| formula | space group | case | lab value | functional | remark | result |
|---|---|---|---|---|---|---|
| NaLiCdTiO4 | I-4, #82 | - | - | r²SCAN+D3(BJ) | doubtful: the cell and its end members may not have kept one structure | energy of mixing from Na2CdTiO4 and Li2CdTiO4 in the I-4 structure -4.936 meV/atom |
| Ag2CdGeSeS3 | Cm, #8 | - | - | HSE06 | doubtful: it includes the strain energy of another functional's geometry | energy of mixing from Ag2CdGeS4 and Ag2CdGeSe4 in the I-42m structure 2.791 meV/atom |
| Heusler MnPd2In | - | +1.5% biaxial strain in the (001) plane, other dimensions held | - | PBEsol | - | lowest optical phonon at the zone centre (negative if imaginary) 107.2 cm⁻¹ |
| Sr2AuSb | P4/mmm | - | - | LDA | - | lowest optical phonon at the zone centre (negative if imaginary) 41.57 cm⁻¹ |
| HfAuGa | F-43m, #216 | +3% biaxial strain in the (001) plane, other dimensions held | - | PET-OMat-S (machine-learned potential) | - | energy relative to the unstrained cell 29.82 meV/atom; mean in-plane stress, positive in tension 7.099 GPa |
| MoF3 (molybdenum(III) fluoride) | R-3c, #167 | - | ordered moment 3 μB (rhombohedral VF3 type, for Mo, approximate, neutron diffraction) | HSE06 | not the ground state | largest spin moment on one atom 2.030 μB |
| CoTiNi2N | P4/mmm, #123 | - | - | MACE-MPA-0 (machine-learned potential) | - | shear modulus (Hill average) 65.94 GPa; Young's modulus (Hill average) 176.0 GPa; elastic constant C11 323.8 GPa; elastic constant C12 85.31 GPa; elastic constant C13 130.9 GPa; elastic constant C33 252.4 GPa |
| RbCdPBr3Cl3 | P1 | - | - | PBEsol | without LO-TO splitting | highest zone-center phonon 405 cm-1 |
| Sr4OSe3 | Pmmm, #47 | - | - | r²SCAN+D3(BJ) | - | volume 27.1 Å³/atom |
| CaMgSn2O6 | R3, #146 | - | - | HSE06+BSE | - | refractive index at 589 nm with excitons 2.039 |
| Ag2ZnGeTe2Se2 | P1, #1 | - | - | PET-MAD-S 1.6 (machine-learned potential) | - | formation energy -0.31 eV/atom |
| Mo2N (dimolybdenum nitride) | I41/amd, #141 | - | volume 11.76 Å³/atom (diffraction) | OFR2 | - | volume 11.9 Å³/atom |
| rocksalt cadmium(II) selenide | - | -1% biaxial strain in the (001) plane | unstrained CdSe (P63mc): zone-centre TO phonon 165 cm⁻¹ | HSE06 | without LO-TO splitting | highest zone-center phonon 99 cm-1 |
| ordered Mg0.5Zn0.5Sc | P4mm, #99 | - | - | r²SCAN+SOC | - | density of states within about 0.2 eV of the Fermi level 0.983 states/eV per atom; mean Fermi velocity 3.121 10⁵ m/s |
| WNbCSn | P-6m2 | - | - | PBEsol | - | elastic constant C33 297.4 GPa; elastic constant C44 61.37 GPa; Poisson's ratio (Hill average) 0.346; longitudinal speed of sound in a polycrystal 4.994 km/s; transverse speed of sound in a polycrystal 2.424 km/s; elastic Debye temperature 328.5 K |
| Rb4SeTe | R-3m | - | - | HSE06 | - | theoretical band gap 2.56 eV |
| BaRh2P2 | I4/mmm, #139 | - | a = 3.931, c = 12.574 Å (ThCr2Si2-type tetragonal, single crystal, single-crystal X-ray diffraction) | PBEsol | - | lattice constant a 3.905 Å; lattice constant c 12.56 Å; density 7.024 g/cm³; mean distance to the nearest neighbour 2.535 Å |
| MgYPdCu | F-43m, #216 | - | - | SevenNet-l3i5 (machine-learned potential) | - | lowest optical phonon at the zone centre (negative if imaginary) 73.97 cm⁻¹ |
| HgIn2PbBr4 | C2/m, #12 | - | - | GW (G0W0@r²SCAN) | - | theoretical smallest direct gap 2.603 eV |
| Pb2CdSn3Se6 | C2/m, #12 | - | - | PBEsol | - | lowest optical phonon at the zone centre (negative if imaginary) 24.09 cm⁻¹ |
| Mg2ZnCdTi2O8 | Imm2, #44 | - | - | r2SCAN | - | theoretical smallest direct gap 2.697 eV |
| Zn2Cd3SSe4 | Imm2, #44 | - | - | PBEsol | - | lattice constant a 4.122 Å; lattice constant b 20.74 Å; lattice constant c 5.849 Å; density 5.420 g/cm³; mean distance to the nearest neighbour 2.471 Å |
| Ca2Zn2SiAl | P-6m2, #187 | - | - | PBEsol | without LO-TO splitting | highest zone-center phonon 308 cm-1 |
| LiNbO3-type zinc tin trioxide | - | +2% biaxial strain in the (11-20) plane | - | PBEsol | doubtful | mean electronic relative permittivity 5.085; long-wavelength refractive index (mean over directions) 2.255 |